Calculated properties

We ran HSE06@PBE on 2H-WS2 [P63/mmc] and found that its calculated minimum direct energy gap is 2.270 eV. In the lab, it shows a smallest direct gap of 1.97 eV (spectroscopic ellipsometry).
We ran HSE06 on a MgO3Zn2(010) slab [Imm2] (19.6 Å thick film) and found that its calculated minimum direct energy gap is 3.152 eV. In experiments on MgO3Zn2 (alloy, P63mc), the band gap is 3.99 eV (film, optical transmission).
We ran HSE06 on an AsBrCd2(11-20) slab [P3m1] (6.7 Å thick film) and found that its calculated minimum direct energy gap is 1.849 eV.
We ran HSE06@PBE on ordered Sn0.75Ge0.25O [I4mm] and found that its calculated minimum direct energy gap is 2.368 eV.
We ran HSE06@PBE on CdGeI4 [Pm] and found that its calculated minimum direct energy gap is 2.965 eV.
We ran HSE06@PBE on a hexagonal GaP(11-20) slab (7.8 Å thick film) and found that its calculated minimum direct energy gap is 2.655 eV. In experiments on GaP (P63mc), the band gap is 2.19 eV (nanostructure, film, 10 K, photoluminescence excitation).
We ran HSE06 on a 2H-CSi(10-10) slab (d_slab = 10.7 Å, hydrogen termination) and found that its calculated minimum direct energy gap is 4.087 eV. When bulk CSi (cubic, F-43m) is measured, the smallest direct gap is 6.0 eV (300 K).
We ran PBE on the (110) surface of zinc-blende AlAs [F-43m] (6.0 Å film) and found that its calculated minimum direct energy gap is 0.588 eV. In the lab, bulk AlAs (cubic, F-43m) shows a smallest direct gap of 2.95 eV.
When a freestanding sheet of HfS4Sn [P2/m] (2 layers thick) is calculated with HSEsol, the calculated minimum direct energy gap is 1.772 eV.
When an As2BeGe(11-20) slab [R3m] (3.8 Å thick film) is calculated with WC, the calculated minimum direct energy gap is 1.389 eV.
When an ordered Cs0.5K0.5Br(11-20) slab [R-3m] (7.4 Å thick film) is calculated with HSE06@PBE, the calculated minimum direct energy gap is 4.622 eV.
We ran WC on an AsBiGaIn(11-20) slab [R3m] (6.7 Å thick film) and found that its calculated minimum direct energy gap is 0.268 eV.